| crystal | symmetry | case | theory | remark | result | experiment |
|---|---|---|---|---|---|---|
| ScZr | Pmma | - | PET-OMAD | - | (∂P/∂T)_V at 300 K (MLIP) 1.39 MPa/K | - |
| Ga₃HHf₃Mo₂ | P6₃/mcm, no. 193 | - | PBEsol | - | average linear CTE at 300 K from full quasi-harmonic PBEsol calculations 10.4 ×10⁻⁶ K⁻¹; PBEsol percentage of the other modes' thermal expansion cancelled at 300 K by phonons that stiffen on expansion 0.0 % | - |
| Cs₂PoS₂ | Immm, no. 71 | - | r2SCAN | - | static relative permittivity 48.0 | - |
| Ga₂Pd₂Sr | I4/mmm, no. 139 | - | r2SCAN | - | solar absorptance αs (flat surface) 29 %; −Re(ε)/Im(ε) at a wavelength of 633 nm 1.10; optical reflectance for 633 nm light 71 %; visible light transmittance of a film 10 nm thick 46 %; polarised reflectance contrast ΔR at 633 nm 12 points; principal plasma energy ratio ħω_p,mid/ħω_p,max 0.97 | - |
| Bi₂Mg₂Pb | P-3m1, no. 164 | - | r²SCAN+rVV10 | - | electron effective mass 0.10 m0 | - |
| BaNb₄O₆ | P4/mmm, no. 123 | - | r²SCAN, for the best-conducting or the mean polarisation | - | lowest plasmon energy for the electric field along the most conductive direction or averaged over directions 13.40 eV | - |
| SrTl2In | P4/mmm | - | r2SCAN | - | calculated density 8.57 g/cm³; energy relative to competing phases 76 meV per atom; cohesive energy 2.41 eV atom⁻¹; electronic DOS g(EF) 0.54 per eV per atom | - |
| Li7PS2 | P3m1 | - | PBE | - | volume per atom 14.9 A^3/atom | - |
| LiPt₃Sn₂ | P6/mmm, no. 191 | pair: Li Sn | PET-MAD scaled to r²SCAN, in a cluster expansion on structures that the potential relaxed and DFT didn't | - | DFT-scaled disordering temperature from a machine-learning potential's cluster expansion 1538 K; complete disordering temperature (MLIP-based cluster expansion, scaled to DFT) 1555 K; antisite fraction at 1000 K (MLIP cluster expansion scaled to DFT) 0.7 %; chemical ordering energy from a cluster expansion fitted to a machine-learning potential and rescaled to DFT 45 meV per atom | - |
| olivine-type Ca₂S₄Sn | - | - | r²SCAN+rVV10 with independent particles and HSE06's gap | - | independent-particle electronic dielectric constant 4.58; V-number 16.7; absorption coefficient at 589 nm 0.00 per μm | - |
| Bi₂ClISr₂ | P2₁/m, no. 11 | - | rev-vdW-DF2 | - | calculated energy gap 0.00 eV | - |
| HfO₂ (hafnium oxide) | Pmn2₁, no. 31 | - | LDA | - | formation energy -3.83 eV atom⁻¹ | HfO2 (monoclinic, P21/c): formation enthalpy -3.93 eV/atom (298 K) |
| Ac2TiGe2O9 | I222 | - | r2SCAN | without LO-TO splitting | highest phonon wavenumber at q = 0 (without LO–TO splitting) 723 cm^-1 | - |
| LiAlBr4 | P21/m | - | HSE06 | - | calculated energy gap 5.63 eV | - |
| Li3NbO4 | Fmm2 | - | r2SCAN | - | volume per atom 9.0 A^3/atom | Li3NbO4 (C2/m): volume 9.48 Å³/atom (300 K, diffraction) |
| As₂Te₂W | P3m1, no. 156 | - | r²SCAN+rVV10 | - | formation energy -0.04 eV atom⁻¹ | - |